## SnS2 (space group Fd-3m)
r2SCAN+rVV10 results
calculated bandgap energy: 1.45 eV
lab value: SnS2 (P-3m1): band gap = 2.17 eV

## Cs16TeF15 (space group Fm-3m)
hybrid DFT (HSE06) results
calculated bandgap energy: 0.00 eV

## K2Ge2Si2O7 (space group P-3m1)
DFT (r2SCAN) results
calculated bandgap energy: 3.90 eV

## CuGeAsS (space group Pca21)
hybrid DFT (HSE06) results
calculated bandgap energy: 1.00 eV

## Al2CaO4 (space group P2_1/m)
hybrid DFT (HSE06) results
calculated bandgap energy: 6.89 eV

## Al15Zn8CuO32 (space group R-3m)
r2SCANh results
calculated bandgap energy: 2.68 eV

## Ba5Si8O21 (space group C2/c)
hybrid DFT (HSE06) results
calculated bandgap energy: 6.30 eV

## FeY3Ge3 (space group C2/m)
DFT (r2SCAN) results
calculated bandgap energy: 0.00 eV

## Rb2Pt(CN)4 (space group Imma)
hybrid DFT (HSE06) results
calculated bandgap energy: 3.19 eV

## Nb3Cr8Al (space group R3m)
DFT (r2SCAN) results
calculated bandgap energy: 0.00 eV

## MgSn2O3 (space group Pnma)
DD-r2SCANH with spin-orbit coupling results
calculated bandgap energy: 1.98 eV

## U3Co2Ni4 (space group P-1)
DFT (r2SCAN) results
calculated bandgap energy: 0.00 eV

## SiS2 (space group P21/c)
DD-r2SCANH results
calculated bandgap energy: 4.87 eV

## Bi4PtPd15 (space group P4/mmm)
DFT (r2SCAN) results
calculated bandgap energy: 0.00 eV

## PdCu7Sb8F48 (space group C2/m)
hybrid DFT (HSE06) results
calculated bandgap energy: 0.00 eV

## La2Ga6Al (space group P-3m1)
DFT (r2SCAN) results
calculated bandgap energy: 0.00 eV

## InBiO4 (space group P2/c)
DFT (r2SCAN) results
calculated bandgap energy: 0.21 eV

## La2SrTe4 (space group I-42d)
hybrid DFT (HSE06) results
calculated bandgap energy: 1.91 eV

## HgCu2SiSeS3 (space group Cm)
hybrid DFT (HSE06) results
calculated bandgap energy: 1.39 eV

## Mo7FeBa24O48 (space group P1)
hybrid DFT (HSE06) results
calculated bandgap energy: 2.03 eV

## ordered Cd0.25Zn0.75Se (space group I-42m)
hybrid DFT (HSE06) results
calculated bandgap energy: 2.16 eV
lab value: Cd0.25Zn0.75Se (alloy, F-43m): band gap = 2.46 eV (film, 15 K, photoluminescence)

## Ti11HfLa24O60 (space group Pm)
DFT (r2SCAN) results
calculated bandgap energy: 3.85 eV

## SnGe4O10 (space group P-1)
hybrid DFT (HSE06) results
calculated bandgap energy: 3.47 eV

## Cd8Mg7SrTe8Se8 (space group P1)
HSEsol results
calculated bandgap energy: 1.92 eV